Computed values

| Formula | Symmetry | System | Theory | Remark | Electron affinity [eV] | observed |
|---|---|---|---|---|---|---|
| α-quartz silicon(IV) oxide | - | (0001) surface plane, 7.3 Å thick film | GGA-PBEsol | - | 4.92 | SiO2 (phase not stated): electron affinity = 0.9 eV |
| anhydrous magnesium chloride | - | freestanding sheet | rSCAN | - | 2.58 | - |
| ScInN2 | - | slab cut parallel to the (110) plane, ~9 Å slab cut parallel to the {100} planes of the cubic parent structure | GGA-PBEsol | - | 3.77 | - |
| HfTiO4 | C2/m | (001) surface, 7.2 Å film | GGA-PBEsol | - | 3.33 | - |
| 3R-indium(II) selenide | - | freestanding sheet, 2-layer slab | PBE+D3(BJ) | - | 4.59 | InSe (layered, R3m): electron affinity = 4.45 eV (few layers) |
| BaAgAs | P6_3/mmc | (11-20) surface plane, 11.4 Å thick film | WC | - | 3.21 | - |
| Cd2Hg3Se2Te3 | Imm2 | (100) surface plane, 4.5 Å thick film | GGA-PBEsol | - | 3.79 | - |
| GaAlN2 | P3m1 | (11-20) surface, 4.7 Å film | RPBE | - | 3.59 | - |
| α-germanium(II) selenide | Pnma | freestanding sheet, 4-layer slab | r²SCAN | - | 3.71 | GeSe (Pnma): electron affinity = 4.27 eV (ionisation energy less the band gap) |
| Sb2STe2 | C2/m | freestanding sheet, 1L nanosheet | r²SCAN+D3(BJ) | - | 4.19 | - |
| magnesium silicon nitride | - | slab cut parallel to the (110) plane, thickness: approx. 10 Å, indexing: ordered cell, substitution: Hg for outermost Mg | GGA-PBE | - | 3.41 | - |
| SnGeSeTe | R3m | (11-20) surface plane, 8.4 Å thick film | HSE06@PBE | - | 3.82 | - |
| Pb2SeTe | R-3m | (11-20) surface, 6.8 Å film | r²SCAN | doubtful: the k-points may have missed a band edge, or a crossing of bands | 4.45 | - |
| KLiZnS2 | I-4m2 | (100) surface plane, 3.9 Å thick film | MS2 | - | 1.89 | - |
| gamma-tin difluoride | - | (001) surface plane, 10.3 Å thick film | HSE06 | doubtful: the step to a band edge, which was taken from another method's bands, may not hold here | 2.21 | - |
| Bi2Te2S | R-3m | freestanding sheet, 1L nanosheet | LDA | - | 4.72 | - |